{"compound": "In2AsSb", "space_group": "C222, No. 21", "system": "-1.5% uniaxial strain along [100]", "method": "DFT-PBE", "volume [Å³/atom]": 25.7}
{"compound": "HfSSe", "space_group": "P3m1, No. 156", "method": "PBE+D3(BJ)", "shear modulus (Hill average) [GPa]": 27.13, "Young's modulus (Hill average) [GPa]": 65.58, "elastic constant C11 [GPa]": 130.4, "elastic constant C12 [GPa]": 24.80, "elastic constant C13 [GPa]": 8.39}
{"compound": "HfSiC2", "space_group": "P63mc, No. 186", "method": "optB88-vdW", "remark": "doubtful: it includes the strain energy of another functional's geometry", "formation energy [eV/atom]": -0.12}
{"compound": "SrZn2N2", "space_group": "P-3m1, No. 164", "method": "PET-MAD-S 1.6 (machine-learned potential)", "volume [Å³/atom]": 13.4}
{"compound": "ZrNbGe2S8", "space_group": "Immm, No. 71", "method": "DFT-PBE", "density [g/cm³]": 3.824, "mean distance to the nearest neighbour [Å]": 2.421, "lattice constant a [Å]": 7.241, "lattice constant b [Å]": 8.270, "lattice constant c [Å]": 8.497, "mean distance from the Nb site to its 6 nearest neighbours [Å]": 2.469}
{"compound": "Ru5Co3Al8", "space_group": "Pmmm, No. 47", "system": "+3.38% shear strain between [010] and [001]", "method": "DFT-PBEsol", "density of states within about 0.4 eV of the Fermi level [states/eV per atom]": 0.613, "energy relative to the unstrained cell [meV/atom]": 5.925, "shear stress [GPa]": 4.527}
{"compound": "WMoAgAl5", "space_group": "P4/mmm, No. 123", "system": "+3.6% biaxial strain in the (100) plane", "method": "DFT-r2SCAN", "lattice constant c [Å]": 8.560, "density [g/cm³]": 6.832, "mean distance to the nearest neighbour [Å]": 2.727, "shortest distance from Mo to its first shell of neighbours [Å]": 2.727, "longest distance from Mo to its first shell of neighbours [Å]": 2.986, "strain normal to the (100) plane [%]": -3.372}
{"compound": "MgZn2O3", "space_group": "P-3m1, No. 164", "method": "DFT-PBEsol", "energy relative to the P3m1 structure [meV/atom]": 34.38}
{"compound": "WMo3Se8", "space_group": "Pmm2, No. 25", "system": "-0.75% biaxial strain in the (010) plane", "method": "GLLB-SC", "hole mass (harmonic mean over directions) [m_e]": 1.039}
{"compound": "SnPbSeTe", "space_group": "P4/mmm, No. 123", "system": "+3% uniaxial strain along [001]", "method": "DFT-r2SCAN", "volume [Å³/atom]": 32.1}
{"compound": "Li8SnO6", "space_group": "R-3", "system": "+2% biaxial strain in the (10-10) plane", "method": "DFT-PBEsol", "remark": "doubtful", "hole mass (harmonic mean over directions) [m_e]": 1.775}
{"compound": "NiAs-type molybdenum mononitride", "experimental value": "MoN (phase not stated): formation enthalpy -70 kJ/mol", "method": "DFT (LDA)", "remark": "doubtful: it includes the strain energy of another functional's geometry", "formation energy [eV/atom]": -0.83}
{"compound": "PdAuSn2", "space_group": "P-3m1, No. 164", "system": "-0.75% uniaxial strain along [0001]", "method": "DFT-PBE", "volume [Å³/atom]": 22.0}
{"compound": "B1 hafnium carbide", "method": "DFT-r2SCAN", "volume [Å³/atom]": 12.4}
{"compound": "ScGaN2", "space_group": "Fd-3m", "method": "DFT-PBEsol", "volume [Å³/atom]": 10.3}
{"compound": "MgSnN2", "space_group": "P3m1", "system": "-2% biaxial strain in the (0001) plane", "method": "WC", "remark": "without LO-TO splitting", "highest zone-center phonon [cm-1]": 661}
{"compound": "Sc2YAl3N6", "space_group": "C2/m", "method": "DFT (LDA)", "calculated band gap [eV]": 0.73}
{"compound": "CsV2P2", "space_group": "I4/mmm", "method": "DFT-PBE", "remark": "without LO-TO splitting", "highest zone-center phonon [cm-1]": 372}
{"compound": "Al6P5As", "space_group": "P3m1, No. 156", "method": "GFN1-xTB (tight binding)", "volume [Å³/atom]": 21.5}
{"compound": "Sc4YAlN6", "space_group": "C2, No. 5", "method": "PET-OMAD-S (machine-learned potential)", "shear modulus (Hill average) [GPa]": 138.9, "Young's modulus (Hill average) [GPa]": 337.5}
{"compound": "zinc-blende cadmium sulfide", "space_group": "F-43m, No. 216", "experimental value": "CdS (F-43m): highest zone-centre phonon 246 cm⁻¹ (film, 4.1 nm, 100 K, in situ resonant Raman)", "method": "DFT-PBE", "remark": "without LO-TO splitting", "highest zone-center phonon [cm-1]": 217}
{"compound": "CoFe", "space_group": "Cmmm", "experimental value": "CoFe (Pm-3m): ordered moment 2.9 μB (for Fe)", "method": "r2SCAN+rVV10", "density of states within about 0.2 eV of the Fermi level [states/eV per atom]": 0.716, "spin polarisation near the Fermi level [%]": -63.91, "largest spin moment on one atom [μB]": 2.754}
{"compound": "Hf3TiO8", "space_group": "Immm, No. 71", "system": "+2.25% biaxial strain in the (001) plane", "method": "DFT-PBEsol", "lattice constant a [Å]": 6.417, "lattice constant b [Å]": 6.879, "lattice constant c [Å]": 6.678, "density [g/cm³]": 8.014, "mean distance to the nearest neighbour [Å]": 2.038, "shortest distance from Ti to its first shell of neighbours [Å]": 1.979}
{"compound": "zinc-blende cadmium selenide", "space_group": "F-43m, No. 216", "experimental value": "CdSe (P63mc): volume 28.05 Å³/atom (diffraction)", "method": "PBE+D3(BJ)", "volume [Å³/atom]": 28.4}